Q: What does HSE06@PBE give for Nb2O5 (space group I4/mmm)?
A: The calculated electronic band gap is 2.9 eV.
As measured, Nb2O5 (phase not stated) has a band gap of 3.49 eV.

Q: What does vdW-DF2 give for ordered Ba0.5Sr0.5CrO3 (space group Fm-3m) (+1% biaxial strain in the (001) plane)?
A: The calculated electronic band gap is 0.0 eV.

Task: estimate the PBE+D3(BJ) result for SnMgO2 (space group P4mm) (at 4 GPa).
Answer: calculated electronic band gap 0.9 eV

Q: What does HSE06@PBE give for indium monotelluride (InTe) (space group P63/mmc) (+0.8% uniaxial strain along [11-20])?
A: The calculated electronic band gap is 0.7 eV.
In the lab, InTe (P63/mmc) shows a band gap of 1.8 eV (film, 2 layers, scanning tunnelling spectroscopy).

Q: What does PBE0@PBE give for SnSi2O6 (space group C222) (at 2.5 GPa)?
A: The calculated electronic band gap is 5.9 eV.

Task: estimate the DFT-r2SCAN result for ordered Al0.5Ga1.5O3 (space group R3) (-1% biaxial strain in the (0001) plane).
Answer: calculated electronic band gap 3.9 eV
In the lab, Al0.5Ga1.5O3 (alloy, monoclinic beta, C2/m) shows a band gap of 5.15 eV (film, XPS energy loss onset).

Task: estimate the HSE06@PBE result for cubic yttrium(III) oxide (at 4 GPa).
Answer: calculated electronic band gap 5.9 eV
In the lab, Y2O3 (Ia-3) at ambient pressure shows a band gap of 5.6 eV (approximate).

Q: What does rev-vdW-DF2 give for LiIr (space group P-6m2) (+6.75% shear strain between [0001] and [11-20])?
A: The calculated electronic band gap is 0.0 eV.

Task: estimate the PBE0 result for ordered Hg0.5Zn0.5Se0.5Te0.5 (space group P3m1).
Answer: calculated electronic band gap 1.3 eV

Task: estimate the DFT (LDA) result for mercuric telluride (HgTe) (space group P63/mmc).
Answer: calculated electronic band gap 0.0 eV
In the lab, HgTe (F-43m) shows a band gap of 0.0 eV (300 K).

Task: estimate the DFT-PBE result for wurtzite SiGe (space group P63mc) (-2.4% biaxial strain in the (11-20) plane).
Answer: calculated electronic band gap 0.0 eV
When Si0.5Ge0.5 (alloy, amorphous) is measured, the optical gap is 1.43 eV (film, hydrogenated a-Si,Ge:H, about 50 at.% Ge, magnetron sputtered, Tauc plot).

Task: estimate the PBE0@PBE result for ordered In0.75Ga0.25Te (space group P3m1) (+2% biaxial strain in the (0001) plane) (remark: doubtful: the step to a band edge, which was taken from another method's bands, may not hold here).
Answer: calculated electronic band gap 0.0 eV

Task: estimate the TPSS result for hcp Ir (space group P63/mmc) (at 10 GPa).
Answer: calculated electronic band gap 0.0 eV
When Ir (fcc, Fm-3m) at ambient pressure is measured, the band gap is 0 eV (a metal, no gap).

Task: estimate the HSE06@PBE result for ordered In0.75Al0.25P (space group Amm2) (-2% uniaxial strain along [010]).
Answer: calculated electronic band gap 1.7 eV
In experiments on In0.75Al0.25P (alloy, P63mc), the band gap is 2.05 eV (nanostructure, 300 K, cathodoluminescence).

Task: estimate the HSE06@PBE result for SnCaHf2O6 (space group Pmm2) (at 6 GPa).
Answer: calculated electronic band gap 3.8 eV

Q: What does DFT-PBEsol give for sodium hydroxide (NaOH) (space group Pbcm)?
A: The calculated electronic band gap is 3.4 eV.